With DFT (PBEsol), we obtain for the (10-10) facet of 2H-ZnS (slab thickness = 9.8 Å) an E_vac − E_CBM of 3.68 eV. When ZnS (cubic, F-43m) is measured, the electron affinity is 3.9 eV (298 K).
With optB88-vdW, we obtain for the (11-20) facet of CuPt-ordered GaAs0.5Sb0.5 (slab thickness = 8.5 Å) an E_vac − E_CBM of 4.01 eV.
Calculations on the (11-20) facet of YLuO3 (P3m1) (slab thickness = 3.6 Å) with r2SCAN meta-GGA yield an E_vac − E_CBM of 1.65 eV.
Calculations on a neutral Se-on-S antisite in a sheet of B6C3SeS2 (36-atom cell) with DFT (PBEsol) (remark: doubtful) yield an E_vac − E_CBM of 3.72 eV.
With SCAN, we obtain for the (0001) facet of alpha-quartz GeO2 (P3221) (slab thickness = 11.4 Å) an E_vac − E_CBM of 4.62 eV.
Calculations on a two-dimensional crystal of alpha-GeSe (Pnma) (4-layer) with SCAN yield an E_vac − E_CBM of 3.77 eV. In the lab, GeSe (Pnma) shows an electron affinity of 4.27 eV (ionisation energy less the band gap).
With DFT (PBE), we obtain for the (110) facet of zinc-blende InBi (slab thickness = 4.8 Å) an E_vac − E_CBM of 3.67 eV.
Calculations on the (010) facet of IrAgTe4 (P21/c) (slab thickness = 6.6 Å) with DFT (PBEsol) yield an E_vac − E_CBM of 4.49 eV.
Calculations on the (010) facet of Al3AsSb2 (Imm2) (slab thickness = 6.4 Å) with rSCAN yield an E_vac − E_CBM of 5.02 eV.
With DFT (PBEsol), we obtain for the (100) facet of Ga2Al3P2As3 (Imm2) (slab thickness = 8.0 Å) an E_vac − E_CBM of 4.09 eV.
With DFT (PBEsol), we obtain for the (11-20) surface of MgCdSSe (R3m) (6.2 Å film) an E_vac − E_CBM of 3.79 eV.
Calculations on a two-dimensional crystal of SnZnSe2 (R3m) (1 layer thick) with DFT (PBE) (remark: doubtful) yield an E_vac − E_CBM of 3.96 eV.
Calculations on the (11-20) facet of In3P2As (P3m1) (slab thickness = 4.3 Å) with DFT (PBE) yield an E_vac − E_CBM of 3.56 eV.
Calculations on a two-dimensional crystal of Sn2BiSb3Te8 (Pm) (2-layer) with r2SCAN+rVV10 yield an E_vac − E_CBM of 4.28 eV.
Calculations on the (010) surface of ZnSnPAs (Cc) (4.1 Å film) with HSE03 yield an E_vac − E_CBM of 4.11 eV.
With DFT (PBE), we obtain for the (110) facet of Mg2CdO3 (I4/mmm) (slab thickness = 6.7 Å) an E_vac − E_CBM of 3.11 eV.